Computed values

1. YNiH6 (space group R-3m): r²SCAN volume 7.8 Å³ per atom
2. TiNbMoSb₂Te₅ (space group Cm), temperature: 600, bands: hse06, doping: 21: Boltzmann transport with scattering in proportion to the density of states (r2SCAN's bands fitted to HSE06's, with spin-orbit coupling) Seebeck coefficient with 10²¹ electrons per cm³ at 600 K, with scattering in proportion to the density of states -54 μV/K, Seebeck coefficient with 10²¹ holes per cm³ at 600 K, with scattering in proportion to the density of states 42 μV/K
3. AgBeCdInPo₄ (space group I4̄): r²SCAN net magnetic moment 0.00 μB per atom
4. Li₂C₆H₂O₄·2H₂O (space group C2/m): r²SCAN volume 9.0 Å³ per atom [experiment: volume 9.11 Å³/atom (293 K, diffraction)]
5. Cs₅RbIn₂Bi₂As₂ (space group C2/m), (203̄) surface plane: r2SCAN+rVV10 surface energy 0.29 J/m²
6. Ba₄ScNb₃O₁₂ (space group Im3̄m), (411) surface plane: r²SCAN surface energy 1.25 J/m²
7. AuAlTe₂ (space group I4̄2d): HSE06+D3 calculated band gap 1.40 eV
8. Rb₂Mo₃O₉(TeO₃) (space group R3), (112̄3) surface plane: r²SCAN surface energy 0.33 J/m²
9. alpha-quartz SiO₂: r²SCAN formation energy -3.02 eV per atom [experiment: formation enthalpy -910.9 kJ/mol, or -3.147 eV/atom (low quartz (α-quartz), 298 K)]
10. Mg2VN2F (space group P63/mmc): HSE06 calculated band gap 1.33 eV
11. L12 Ni₃Ge: r²SCAN mean linear thermal expansion at 300 K in the full quasi-harmonic approximation by r2SCAN 13.2 10⁻⁶/K, share of the positive part of the expansion at 300 K that modes with a negative Grüneisen parameter cancel, by r2SCAN 0.00 %, product of Young's modulus and the square of r2SCAN's mean linear expansion at 300 K 38.5 J/(m³ K²)
12. RaSnO₃ (space group Pm3̄m), temperature: 300: HSE06 lattice thermal conductivity along c at 300 K by the Boltzmann equation in HSE06 9.44 W/(m K)
13. Ra₂U₂O₇ (space group Cmcm): r2SCAN+U (remark: without scattering by spins) lattice thermal conductivity along a at 600 K by the Boltzmann equation in r2SCAN+U 2.41 W/(m K), lattice thermal conductivity along b at 600 K by the Boltzmann equation in r2SCAN+U 1.22 W/(m K), lattice thermal conductivity along c at 600 K by the Boltzmann equation in r2SCAN+U 1.70 W/(m K), lattice thermal conductivity in its best direction at 600 K by the Boltzmann equation in r2SCAN+U 2.41 W/(m K), mean lattice thermal conductivity with one isotope of each element at 600 K by the Boltzmann equation in r2SCAN+U 1.78 W/(m K)
14. NaCaPbInSe4 (space group Imma): a learned potential, harmonic, on a structure that the potential relaxed and DFT didn't lowest optical phonon at Γ (negative if imaginary) by a learned potential 15 cm⁻¹, highest phonon at Γ without the LO shift by a learned potential 234 cm⁻¹, lowest phonon among the waves that double the cell (negative if imaginary) by a learned potential -50 cm⁻¹, most imaginary phonon (negative, or 0 if there is none) by a learned potential -50 cm⁻¹, top of the phonon spectrum by a learned potential 250 cm⁻¹
15. AlB2-type MgB₂ (space group P6/mmm): r²SCAN formation energy -0.18 eV per atom [experiment: formation enthalpy -51.5 kJ/mol, or -0.178 eV/atom (calorimetry)]
16. Cs3As9P2 (space group Pbcn): r2SCAN+rVV10 formation energy -0.34 eV per atom
17. KAgAu (space group Pmma): r2SCAN+rVV10 width of the hyperbolic range of photon energy 1.55 eV, chroma C* 17, lightness L* 82, redness a* -2, yellowness b* 17, least plasma energy over polarisations 3.37 eV
18. La₃Y₉Sc₇Ga₉Al₃SbO₄₈ (space group R3): r²SCAN net magnetic moment 0.00 μB per atom
19. LaSn₆Ru₃IrTe₆ (space group R3̄): PBEsol density 8.61 g/cm³, energy above competing phases 42 meV/atom
20. Sn₂₇O₅₂ (space group P2/m), gap: G0W0, wavelength: 589, thickness: 500: r2SCAN with independent particles and G0W0's gap spread of the onset of absorption between polarisations 0.69 eV, absorption coefficient at 589 nm 0.00 per μm, limiting solar efficiency of a film 500 nm thick 0.5 %, electronic permittivity by independent particles 3.64
21. ordered Hg₀.₅Cd₀.₅P₂ (space group Pc): r²SCAN shear modulus 31 GPa, Young's modulus 80 GPa
22. LaAlGeO₅ (space group Pbam): r²SCAN net magnetic moment 0.00 μB per atom
23. FeNbO₄ (space group C2/m): r2SCAN+U net magnetic moment 0.00 μB per atom
24. Li2Zr5N7 (space group C2/m): r²SCAN density 5.80 g/cm³, energy above competing phases 18 meV/atom, cohesive energy 6.38 eV/atom, states at Fermi level 0.16 per eV per atom
25. MgAg₂Sn (space group Fm3̄m), (331) surface plane: r²SCAN work function 4.48 eV
26. AgMgGaSe₃ (space group Cm), (512̄) surface plane: r²SCAN surface energy 0.41 J/m²
27. NdZr₃F₁₅ (space group R3m), U: 5, valence: 3: r2SCAN+U, with Nd³⁺ and U = 5 eV position of the highest filled 4f level by r2SCAN+U -0.4 eV, position of the lowest empty 4f level by r2SCAN+U 6.5 eV
28. ZnAl₂GeSb₄ (space group I4̄2m), temperature: 300: derived from AMSET without the carriers' screening of phonons (r2SCAN's bands fitted to HSE06's, with spin-orbit coupling), and from the phonons' Boltzmann equation (r2SCAN) peak figure of merit with electrons at 600 K for the lattice scaled from 300 K 0.22
29. P4Se3 (space group Pnma): r2SCAN+rVV10 net magnetic moment 0.00 μB per atom
30. SrGeN₂ (space group P2₁/c): HSE06 calculated least direct gap 4.01 eV, density 5.15 g/cm³, energy above competing phases 25 meV/atom
31. Ni₅O₈ (space group C2/m): Boltzmann equation in r2SCAN+U share of the lattice thermal conductivity that is tunnelling between modes at 300 K by the Boltzmann equation in r2SCAN+U 0.65 %, mean width of the phonons, as a share of their frequency, in r2SCAN+U at 300 K 0.6 %
32. Ga₂Sb₂Te₅ (space group P3̄m1), carriers: electrons, per-atom: 0.05: r²SCAN superconducting temperature with 0.05 electrons per atom in r2SCAN 11.8 K, superconducting temperature by anisotropic theory with 0.05 electrons per atom in r2SCAN 12.8 K, electron-phonon coupling λ with 0.05 electrons per atom in r2SCAN 1.68, logarithmic mean energy of the phonons that couple with 0.05 electrons per atom in r2SCAN 6.8 meV